[RPBE] TiSnO4 [#65], superlattice period 1 + 1: cell volume per atom = 12 Å³ per atom
[GGA-PBEsol] Mn2FeCoPt2Ni2 [#99], superlattice period 1 + 1: cell volume per atom = 12 Å³ per atom
[GGA-PBE] SiGeC6 [#115], superlattice period 2 + 2: cell volume per atom = 8 Å³ per atom
[r²SCAN] In2Ga2SbAs3 [#160]: cell volume per atom = 27 Å³ per atom
[TPSS] KSnSb [#186]: cell volume per atom = 37 Å³ per atom; vs experimental value: volume 35.89 Å³/atom (diffraction)
[GGA-PBE] In2SbAs [#156], superlattice period 4 + 4: cell volume per atom = 33 Å³ per atom
[GGA-PBEsol] SiGe [#51], superlattice period 4 + 4: cell volume per atom = 21 Å³ per atom
[PET-OMAD-S (machine-learned potential)] WMo3 [P4/mmm]: cell volume per atom = 15 Å³ per atom